DFT results

Compound	Symmetry	Case	observed	Functional	Result
F5KO4W2	C2/c	-	-	HSE06+D3	theoretical E_g 4.44 eV
MgO3Zn2	Cmc21	(010) face	-	DFT-r2SCAN	adsorption energy of intact H2 (r²SCAN) -0.22 eV
AgCsLa2Se4	Cmcm	-	-	r²SCAN+rVV10	magnetic moment per atom 0.00 μB/atom
Ca9W2O9	I4/mmm	-	-	DFT-r2SCAN	bulk modulus B 130 GPa
CrNb4Te4	I4/m	no spin	-	DFT-r2SCAN	ρ_calc 7.42 g/cm³; crystal binding energy relative to isolated atoms 4.64 eV/atom
Hf3SnO8	P2/c	-	-	DFT-r2SCAN	clamped-ion dielectric permittivity ε(∞) 4.31; lowest optical phonon frequency at Γ 94 cm^-1; maximum zone-center phonon frequency with LO-TO splitting 780 cm^-1
β1-trinickel silicide	-	neutral Ni vacancy	-	r²SCAN with the RPA's correction	RPA-corrected E_f(V_Ni) 1.45 eV
Hg2O4Si	Fddd	(001) face	-	DFT-r2SCAN	specific surface energy 0.35 J/m2
thallium indium sulfide (TlInS2)	C2/c	-	band gap 2.23 eV (monoclinic layered, 300 K, optical measurements)	DFT-HSE06	theoretical E_g 2.15 eV
manganese(III) orthophosphate (MnPO4)	C2/c	-	-	r²SCAN+U	bulk modulus B 90 GPa
As2Co2SeTe	P21	-	-	r²SCAN+rVV10	ρ_calc 7.87 g/cm³; energy relative to competing phases 46 meV/atom; crystal binding energy relative to isolated atoms 3.82 eV/atom
CaMnO4Ti	Pmc21	-	-	a learned potential, on a structure that the potential relaxed and DFT didn't	equilibrium volume V_0 from ML force field relaxation only (no DFT relaxation) 11.00 A^3/atom; MLIP formation energy (MLIP-relaxed structure, no DFT relaxation) -2.984 eV/atom; ΔE_MLIP vs. competing phases (MLIP-relaxed, not DFT-relaxed) 62 meV/atom